Calculated properties

Task: estimate the PBEsol result for Bi2InMgPd8Mn4 (C2/m).
Answer: volume 16.3 Å³/atom

Task: estimate the r2SCAN+D3(BJ) result for C5H13Cl3N2Mg (P2_1).
Answer: volume 10.9 Å³/atom

Q: What does PBEsol give for Lu2S3 (Pnma) (-2% uniaxial strain along [001])?
A: The volume is 19.4 Å³/atom.

Task: estimate the PBEsol result for Al10NiCo3Ti2 (Amm2) (-0.8% uniaxial strain along [010]).
Answer: volume 13.4 Å³/atom

Task: estimate the rMS-RPBEl result for BiHfBa2O6 (R-3).
Answer: volume 16.0 Å³/atom

Task: estimate the BEEF-vdW result for La2Mg (I4/mmm) (at 4.5 GPa).
Answer: volume 29.6 Å³/atom

Q: What does PET-OMat-S (machine-learned potential) give for Cr8Al (I4/mmm)?
A: The volume is 11.8 Å³/atom.

Q: What does HSE06 give for Mg2LaTaO6 (R-3)?
A: The volume is 12.8 Å³/atom.

Task: estimate the r2SCAN result for NbTiSr2O6 (I4/m).
Answer: volume 12.6 Å³/atom

Q: What does HSE06 give for Ga4AlNP4 (P1)?
A: The volume is 18.1 Å³/atom.

Q: What does r2SCAN give for Ga2ScAl3N4P2 (Cm) (-1% biaxial strain in the (001) plane)?
A: The volume is 14.2 Å³/atom.

Task: estimate the r2SCAN+D3(BJ) result for zirconium(IV) telluride (P6_3mc) (+2.4% uniaxial strain along [11-20]).
Answer: volume 31.9 Å³/atom

Task: estimate the r2SCAN result for Pd3IrFe4 (P4/mmm).
Answer: volume 13.7 Å³/atom

Q: What does MS2 give for lithium metagallate (R-3m)?
A: The volume is 10.7 Å³/atom.
In experiments on LiGaO2 (Pna21), the volume is 10.75 Å³/atom (diffraction).

Q: What does r2SCAN give for RhCoAs2 (Pmn2_1)?
A: The volume is 14.5 Å³/atom.

Q: What does PET-OMAD-S (machine-learned potential) give for Ga5In2PSb6 (R3m)?
A: The volume is 28.9 Å³/atom.

Q: What does r2SCAN give for Mg2RhAl3 (R-3m) (at 5 GPa)?
A: The volume is 15.9 Å³/atom.

Q: What does PBEsol give for indium sesquioxide (Cmc2_1)?
A: The volume is 19.4 Å³/atom.
In experiments on In2O3 (R-3c), the volume is 12.61 Å³/atom (diffraction).

Q: What does r2SCAN give for Ca4As2HBr (R3m) (R3m order with 30% unlike pairs)?
A: The volume is 26.1 Å³/atom.

Task: estimate the PBEsol result for AlRhU (P-62m).
Answer: volume 17.9 Å³/atom
In the lab, it shows a volume of 18.79 Å³/atom (diffraction).

Task: estimate the MACE-MPA-0 (machine-learned potential) result for cesium sodium scandium chloride double perovskite (Fm-3m).
Answer: volume 30.3 Å³/atom

Task: estimate the N12 result for Ni4GeS4Se (R3m).
Answer: volume 13.7 Å³/atom

Task: estimate the PET-OMat-S (machine-learned potential) result for In2AsB2P5 (I-4m2) (remark: doubtful: it relaxed to a cell whose proportions differ from the given one's by over 8%).
Answer: volume 18.8 Å³/atom

Q: What does HSE06 give for Co3NiGe3Si (R3)?
A: The volume is 11.6 Å³/atom.

Task: estimate the PBEsol result for TaK3SeTe3 (R3m).
Answer: volume 36.0 Å³/atom

Q: What does EAM (force field) give for Al6CuPt (P4/mmm) (at 3 GPa)?
A: The volume is 14.9 Å³/atom.

Task: estimate the PBEsol result for ZnAgPS2O2 (C2).
Answer: volume 17.4 Å³/atom

Task: estimate the MACE-MPA-0 (machine-learned potential) result for Lu2Ba3Se6 (I4/mmm).
Answer: volume 33.6 Å³/atom

Task: estimate the optPBE-vdW result for In6TeSe2S3 (P3m1) (-3% uniaxial strain along [11-20]).
Answer: volume 30.2 Å³/atom

Task: estimate the r2SCAN result for Au3Mg2Ba (P4/mmm).
Answer: volume 21.6 Å³/atom

Q: What does rev-vdW-DF2 give for Ge3SSe5 (P31m)?
A: The volume is 22.5 Å³/atom.

Q: What does r2SCAN give for Ga6InN4As3 (R3m) (-1% biaxial strain in the (0001) plane)?
A: The volume is 16.3 Å³/atom.